Calculations on WMoN2 in Pmm2 (-1.5% uniaxial strain along [100]) with vdW-DF-cx yield an atomic volume of 10.1 A^3/atom.
With PBE, we obtain for CoNi3Si8 in Pm-3m ((111) plane strained biaxially by -1.5%, remaining dimensions unchanged) a calculated band gap of 0.00 eV.
With HSE06@PBE, we obtain for PbCdTe2 in R3m a calculated smallest valence-to-conduction band gap at the same k-point of 1.045 eV.
Calculations on W2GeSi3 in Amm2 (uniaxial [100] strain of +2%) with PBE yield a strain energy per atom of 6.940 meV per atom and a uniaxial stress (tension positive) of 7.817 GPa.
With TPSS, we obtain for Nb2CrFe in P4/mmm a calculated band gap of 0.00 eV.
Calculations on Sc2MnBiO6 in R3 with SevenNet-0 (machine-learned potential) (remark: without LO-TO splitting) yield a top zone-centre optical mode of 593 cm⁻¹.
Calculations on SnSSe in C2/m (uniaxial ε_[010] = -2.25%, ε⊥ = 0) with HSE06@PBE yield a calculated band gap of 1.33 eV. When SnSSe (alloy, P-3m1) is measured, the band gap is 1.59 eV (nanostructure, diffuse reflectance).
With PBEsol, we obtain for Pt3NiAl4 in R3 (+1% biaxial strain parallel to (0001)) a lattice constant a of 6.874 angstrom, a cell parameter along the c axis of 8.239 angstrom, a crystal density of 11.11 g cm⁻³, a mean distance to the closest neighbouring atom of 2.512 angstrom, a smallest first-neighbour distance of nickel of 2.480 angstrom and a first-shell Ni bond distance (max.) of 2.595 angstrom.
With PBE, we obtain for rutile-type ZnF2 (uniaxial [001] strain of +3%) an electron band mass of 0.43 m_e.
With LDA, we obtain for In3Ga2AlP6 in Cm an atomic volume of 22.2 A^3/atom.
Calculations on Hf2TaNbC4 in C2/m with PET-OMat-S (machine-learned potential) yield a heat of formation of -0.83 eV/atom.
Calculations on Fe2CoPtB2 in Fmm2 with LDA yield a crystal density of 11.55 g cm⁻³, a mean distance to the closest neighbouring atom of 2.148 angstrom, a lattice constant a of 4.321 angstrom, a unit-cell edge length b of 7.092 angstrom, a cell parameter along the c axis of 7.270 angstrom and a mean Pt-site bond distance (CN = 15) of 2.521 angstrom.